| Compound | Symmetry | Case | Method | Remark | Result | experiment |
|---|---|---|---|---|---|---|
| In3Ga5P8 | Pmm2 | neutral P vacancy (site 4 of 6), 32-atom cell | MS-B86bl | - | theoretical largest energy gap near the Fermi level 0.246 eV; theoretical energy of the lowest unoccupied state relative to the highest occupied state 0.000 eV | - |
| tetragonal ordered In₀.₅Ga₀.₂₅Al₀.₂₅As | I-42m | Pb(Ga), 1 of 5 replaced | DFT-HSE06 | - | theoretical largest energy gap near the Fermi level 0.490 eV; maximum spin magnetic moment on a single atom 0.049 Bohr magnetons | - |
| tetragonal PH₄I | P4/nmm | - | r2SCAN+D3(BJ) | - | theoretical largest energy gap near the Fermi level 4.256 eV; theoretical energy of the lowest unoccupied state relative to the highest occupied state 4.256 eV | - |
| thortveitite-type Sc2Ge2O7 | C2/m | Nb substituting for Ge, 1 in 6 | r2SCAN+rVV10 | - | theoretical largest energy gap near the Fermi level 4.066 eV; theoretical energy of the lowest unoccupied state relative to the highest occupied state 0.684 eV | - |
| triclinic Pt₃Pd₃S₁₁Cl | P1 | far configuration | HSE06+D3(BJ) | - | theoretical largest energy gap near the Fermi level 0.849 eV; theoretical energy of the lowest unoccupied state relative to the highest occupied state 0.000 eV | - |
| tetragonal Cs₂PdI₂Br₄ | I4/mmm | neutral I(Br), cell size N_atoms = 36 | r2SCAN+D3(BJ)-ATM | - | theoretical largest energy gap near the Fermi level 0.729 eV; theoretical energy of the lowest unoccupied state relative to the highest occupied state 0.729 eV | - |
| stishovite (SiO₂) | P4₂/mnm | neutral V(Si), cell size N_atoms = 24 | DFT-PBEsol | doubtful: the moment doesn't fit the electron count, so bands are partly filled on this k-mesh | theoretical largest energy gap near the Fermi level 5.437 eV; theoretical energy of the lowest unoccupied state relative to the highest occupied state 0.000 eV | undoped SiO2 (P42/mnm): optical gap = 8.75 eV (single crystal, 290 K, optical absorption threshold) |
| triclinic Cd₂B₂O₅ | P-1 | Al(Cd) (site 2 of 2), 1 of 8 replaced | DFT-HSE06 | - | theoretical largest energy gap near the Fermi level 3.930 eV; theoretical energy of the lowest unoccupied state relative to the highest occupied state 0.000 eV | - |